Calculated properties

formula, symmetry, system, functional, remark, net moment [μB/atom], experimental value
Ni3Pt4Ru, I4/mmm, -, DFT-r2SCAN, -, 0.64, -
AlRhU, P-62m, -, DFT (LDA), -, 0.54, "saturation moment per atom = 0.35 μB (single crystal, 2 K, SQUID magnetometry)"
LaNi4Co, Cmmm, -, DFT-r2SCAN, -, 0.50, -
Fe6Si, R-3m, -, DFT (LDA), -, 1.65, -
As2FeN2SnTh2, P-4m2, -, rSCAN, -, 0.26, -
ordered Hf0.75Ti0.25Fe2, R3m, "(10-10) biaxial strain, ε = -1.5%", DFT-r2SCAN, doubtful, 1.19, -
SSe7Sn2V2, P3m1, with the lattice vectors of Ti2V2SSe7, SOGGA, -, 0.12, -
LaNi2O4, I41/a, -, DFT-PBEsol, -, 0.14, -